Measurements on KHF2 (I4/mcm) find a highest zone-centre phonon of 1450 cm⁻¹ (infrared absorption between 90 and 293 K). At the r2SCAN+rVV10 level, potassium hydrogen difluoride (space group Pa-3) (remark: without LO-TO splitting) shows a maximum zone-center phonon frequency (no LO-TO splitting) of 1448 cm^-1. At the DFT (r2SCAN) level, β-gallium oxyhydroxide (remark: without LO-TO splitting) shows a maximum zone-center phonon frequency (no LO-TO splitting) of 2801 cm^-1. According to DFT (r2SCAN), GaAl2RhO6 (space group R-3) (remark: without LO-TO splitting) has a maximum zone-center phonon frequency (no LO-TO splitting) of 751 cm^-1. At the r2SCAN+rVV10 level, Hg2PCl2 (space group C2/m) (remark: without LO-TO splitting) shows a maximum zone-center phonon frequency (no LO-TO splitting) of 477 cm^-1. At the DFT-PBEsol level, NdCuO2 (space group P63/mmc) (remark: without LO-TO splitting) shows a maximum zone-center phonon frequency (no LO-TO splitting) of 719 cm^-1. At the DFT (r2SCAN) level, Ba2Cu2O3 (space group C2/m) (remark: without LO-TO splitting) shows a maximum zone-center phonon frequency (no LO-TO splitting) of 765 cm^-1. At the HSE06+D3 level, Li2PdCl6 (space group R-3) (remark: without LO-TO splitting) shows a maximum zone-center phonon frequency (no LO-TO splitting) of 377 cm^-1. At the DFT (r2SCAN) level, Ba3Y2O5Se (space group P4/mmm) (remark: without LO-TO splitting) shows a maximum zone-center phonon frequency (no LO-TO splitting) of 663 cm^-1.